Calculated properties

beryllium monosulfide (space group P4$_2$/mnm), -0.5% uniaxial strain parallel to [001] by HSE06 hybrid DFT -> computed band gap 4.3 eV [measured: unstrained BeS (F-43m): band gap 5.5 eV]
MgNiIn (space group I4mm) by GGA-PBEsol -> ρ(300 K) 14 μΩ cm
alpha-divanadium pentoxide (space group Pmmn) by rVV10 -> ΔH$_f$ -2.4 eV per atom [measured: formation enthalpy -373 kcal/mol (298 K)]
Li4TiSnO6 (space group C2/m) by GGA-PBEsol -> orientationally averaged electronic relative permittivity ε$_r$,∞ 4.303, orientationally averaged refractive index in the long-wavelength limit 2.074
TaW2CN2 (space group C2), at 5 GPa by GGA-PBEsol -> lowest zone-center optical phonon frequency (negative if imaginary) 193.6 cm⁻¹
caesium hexachloroniobate(V) (space group R$\bar{3}$), at p = 4 GPa by HSE06 hybrid DFT -> computed band gap 3.3 eV
ZrAuGa (space group P6$_3$/mmc) by HSE06 hybrid DFT -> computed band gap 0.0 eV
KNaIn2Si2 (space group P4mm) by vdW-DF2 -> ΔH$_f$ 0.1 eV per atom
InBr (space group Fm-3m) by optB88-vdW -> mean atomic volume 37 Å³ per atom [measured: InBr (Cmcm): volume 32.67 Å³/atom (diffraction)]
Ti$_6$PdSn (space group Pm$\bar{3}$) by PET-OMAD-S (machine-learned potential) -> aggregate compressional wave velocity V$_P$ 5.495 km/s, transverse elastic wave velocity in the polycrystal 2.909 km/s, θ$_D$ from elastic constants 381.5 K
Re$_3$S$_4$SeTe (space group Cm) by vdW-DF -> average DOS within approximately ±0.4 eV of the Fermi level 0.418 states/eV per atom
Hf$_2$Zr$_2$CN$_3$ (space group P$\bar{3}$m1) by HSE06 hybrid DFT -> average DOS within approximately ±0.2 eV of the Fermi level 0.207 states/eV per atom, Voigt–Reuss–Hill shear modulus 167.1 GPa, Young's modulus (Voigt–Reuss–Hill average) 413.2 GPa, elastic tensor component C$_{11}$ 527.3 GPa, elastic tensor component C$_{12}$ 156.4 GPa, elastic tensor component C$_{13}$ 95.91 GPa
CrReFeAl (space group Pmmm) by GGA-PBEsol -> Re–neighbour distance averaged over the 14 closest atoms 2.688 Å
4Hb-TaS2 (space group P63/mmc) by HSE06+D3(BJ) (remark: without LO-TO splitting) -> highest Γ-point phonon frequency 417 cm⁻¹ [measured: TaS2 (2H, P63/mmc): highest zone-centre phonon 404 cm⁻¹ (single crystal, 300 K, Raman spectroscopy)]
Al3NP2 (space group Imm2) by GGA-PBEsol -> volumetric mass density 2.642 g/cm^3, average nearest-neighbour interatomic distance 2.065 Å, lattice constant a 3.590 Å, cell length b 10.92 Å, lattice constant c 5.031 Å, mean first-shell distance ⟨R⟩ for the Al site 1.969 Å
MoWB (space group Cmcm), using the NbWB cell parameters by GGA-PBEsol -> λ$_{ep}$ 0.492, electron mean free path at 300 K 6.031 nm
SrIrGe$_2$ (space group R$\bar{3}$m) by DFT-LDA -> average DOS within approximately ±0.2 eV of the Fermi level 0.606 states/eV per atom, mean Fermi velocity ⟨v$_F$⟩ 4.035 10⁵ m/s
c-boron monoarsenide by PET-OMat-S (machine-learned potential) -> mean atomic volume 14 Å³ per atom [measured: volume 13.63 Å³/atom (diffraction)]
Sn$_4$SSe$_2$Te (space group C2/m) by r2SCAN meta-GGA (remark: without LO-TO splitting) -> highest Γ-point phonon frequency 166 cm⁻¹
Sr$_2$MnSnO$_6$ (space group I4/m), using the Sr$_2$TiSnO$_6$ cell parameters by SOGGA -> maximum atom-resolved spin moment 2.710 μ_B
YCo$_2$Ag (space group P4/mmm) by GGA-PBEsol -> ΔH$_f$ 0.2 eV per atom
HfTi$_2$Cu$_2$NiAl$_3$ (space group Amm2) by HSE06 hybrid DFT -> ΔH$_f$ -0.4 eV per atom
Ga$_7$Sb$_5$As$_2$ (space group R3m), at p = 2 GPa by r2SCAN meta-GGA -> volume change -3.204 %
W3S8O (space group Cmmm), at 8 GPa by AM05 -> average DOS within approximately ±0.4 eV of the Fermi level 0.544 states/eV per atom